As measured, unstrained LiH (Fm-3m) has an electronic permittivity of 3.6 (table mostly at 300 K) and a refractive index of 1.9 (prism indices at 436-589 nm extrapolated to infinite wavelength). Within PBE, LiH (lithium hydride) (Fm$\bar{3}$m) (+2% biaxial strain parallel to (001)) is found to have an average high-frequency dielectric constant of 4.365, a long-wavelength refractive index n$_{∞}$ averaged over polarisation directions of 2.089 and a birefringence (n$_{e}$ − n$_{o}$) of -0.044. When LiI (Fm-3m) is measured, the electronic permittivity is 3.8 (tabulated) and the refractive index is 1.955 (at 589 nm, 298 K). Within PBEsol, LiI (lithium iodide) (Fm$\bar{3}$m) is found to have an average high-frequency dielectric constant of 4.349, a long-wavelength refractive index n$_{∞}$ averaged over polarisation directions of 2.085 and a birefringence (n$_{e}$ − n$_{o}$) of 0.000. Within PBE, Sr$_{2}$AlBiO$_{6}$ (Fm$\bar{3}$m) (lattice fixed to that of Sr$_{2}$AlTaO$_{6}$) (remark: doubtful) is found to have an average high-frequency dielectric constant of 4.676. 2H delafossite silver indium oxide was studied in PBEsol (remark: doubtful), where its average high-frequency dielectric constant equals 5.660 and its long-wavelength refractive index n$_{∞}$ averaged over polarisation directions equals 2.379. Sr$_{2}$ZrTiO$_{6}$ (I4/m) (uniaxial [001] strain of -0.5%) was studied in r2SCAN+D3(BJ)-ATM, where its average high-frequency dielectric constant equals 4.837, its long-wavelength refractive index n$_{∞}$ averaged over polarisation directions equals 2.199 and its birefringence (n$_{e}$ − n$_{o}$) equals 0.018. Within PBE, In$_{2}$AlGaP$_{3}$As (Pmm2) (at p = 2 GPa) (remark: doubtful) is found to have an average high-frequency dielectric constant of 10.64 and a long-wavelength refractive index n$_{∞}$ averaged over polarisation directions of 3.262. MgZnO$_{2}$ (P3m1) (-1% biaxial strain parallel to (10$\bar{1}$0)) was studied in r2SCAN+D4, where its average high-frequency dielectric constant equals 3.723 and its long-wavelength refractive index n$_{∞}$ averaged over polarisation directions equals 1.930. CdSiCS (P3m1) was studied in PBEsol (remark: doubtful), where its average high-frequency dielectric constant equals 9.359 and its long-wavelength refractive index n$_{∞}$ averaged over polarisation directions equals 3.059. InAl2GaO6 (R3) (+1% biaxial strain in the (0001) plane) was studied in BLYP+D3(BJ), where its average high-frequency dielectric constant equals 4.025, its long-wavelength refractive index n$_{∞}$ averaged over polarisation directions equals 2.006 and its birefringence (n$_{e}$ − n$_{o}$) equals -0.059. HfGeO$_{4}$ (hafnium germanate) (Cmmm) (lattice fixed to that of HfSnO$_{4}$) was studied in PBE (remark: doubtful), where its average high-frequency dielectric constant equals 5.462 and its long-wavelength refractive index n$_{∞}$ averaged over polarisation directions equals 2.337. Experimentally, unstrained CdGa2Te4 (I-4) has a refractive index of 3 (spectroscopic ellipsometry). Within PBE, CdGa$_{2}$Te$_{4}$ (cadmium gallium telluride) (I$\bar{4}$) (lattice fixed to that of CdIn$_{2}$Te$_{4}$) (remark: doubtful) is found to have an average high-frequency dielectric constant of 9.830 and a long-wavelength refractive index n$_{∞}$ averaged over polarisation directions of 3.135. Within PBE+D3(BJ), HfTiN$_{2}$Cl$_{2}$ (Pmm2) (remark: doubtful) is found to have an average high-frequency dielectric constant of 6.873 and a long-wavelength refractive index n$_{∞}$ averaged over polarisation directions of 2.622. Experiment gives In2O3 (Ia-3) an electronic permittivity of 4.5 and a refractive index of 1.95 (at 1250 nm). In$_{2}$O$_{3}$ (indium sesquioxide) (Pbcn) was studied in PBE (remark: doubtful), where its average high-frequency dielectric constant equals 5.746 and its long-wavelength refractive index n$_{∞}$ averaged over polarisation directions equals 2.397. When BeF2 (amorphous) is measured, the refractive index is 1.275 (at 589 nm). rutile-type beryllium fluoride was studied in PBE, where its average high-frequency dielectric constant equals 2.313, its long-wavelength refractive index n$_{∞}$ averaged over polarisation directions equals 1.521 and its birefringence (n$_{e}$ − n$_{o}$) equals 0.017. WMoTe$_{4}$ (P$\bar{6}$m2) was studied in PBE+D3(BJ) (remark: doubtful), where its average high-frequency dielectric constant equals 17.45 and its long-wavelength refractive index n$_{∞}$ averaged over polarisation directions equals 4.178. In$_{4}$P$_{3}$As (Amm2) was studied in r2SCAN (remark: doubtful), where its average high-frequency dielectric constant equals 10.42 and its long-wavelength refractive index n$_{∞}$ averaged over polarisation directions equals 3.229. K$_{3}$BaSe$_{2}$I (P4/mmm) (lattice fixed to that of K$_{3}$BaSe$_{2}$Br) was studied in PBEsol (remark: doubtful: differences from other cells or methods may come from unequal k-meshes, smearings or other settings), where its average high-frequency dielectric constant equals 4.060. When HfO2 (phase not stated) is measured, the electronic permittivity is 4 (from refractive index squared) and the refractive index is 1.95 (infrared). Within PBE, rutile hafnium dioxide (P4$_{2}$/mnm) is found to have an average high-frequency dielectric constant of 4.568, a long-wavelength refractive index n$_{∞}$ averaged over polarisation directions of 2.137 and a birefringence (n$_{e}$ − n$_{o}$) of 0.130. Experimentally, unstrained CsI (Pm-3m) has an electronic permittivity of 3 (table mostly at 300 K) and a refractive index of 1.74 (mid-IR optics). rock-salt cesium iodide (+1% biaxial strain parallel to (111)) was studied in PBE+D3(BJ), where its average high-frequency dielectric constant equals 2.835, its long-wavelength refractive index n$_{∞}$ averaged over polarisation directions equals 1.684 and its birefringence (n$_{e}$ − n$_{o}$) equals -0.005. As measured, NaBr (Fm-3m) has an electronic permittivity of 2.59 and a refractive index of 1.641 (NaCl type, at 589 nm, 291 K). NaCl-type sodium bromide was studied in PBE, where its average high-frequency dielectric constant equals 2.831, its long-wavelength refractive index n$_{∞}$ averaged over polarisation directions equals 1.683 and its birefringence (n$_{e}$ − n$_{o}$) equals 0.000. Within PBEsol, Li3Bi (P63/mmc) (+2.4% uniaxial strain along [11-20]) (remark: doubtful) is found to have an average high-frequency dielectric constant of 10.18. Within r2SCAN, HfSnO$_{4}$ (Cmmm) ((001)-plane biaxial strain: +3%, cell clamped out of plane) is found to have an average high-frequency dielectric constant of 4.349. Experimentally, MgO (Fm-3m) at ambient pressure has an electronic permittivity of 3 (from n squared) and a refractive index of 1.715 (at 1529.52 nm, 296.45 K). MgO (Fm-3m) (at 20 GPa) was studied in r2SCAN, where its average high-frequency dielectric constant equals 2.926, its long-wavelength refractive index n$_{∞}$ averaged over polarisation directions equals 1.711 and its birefringence (n$_{e}$ − n$_{o}$) equals 0.000. SnGeO4 (Cmmm) (+2% biaxial strain in the (001) plane, other dimensions held) was studied in PBEsol (remark: doubtful), where its average high-frequency dielectric constant equals 4.960.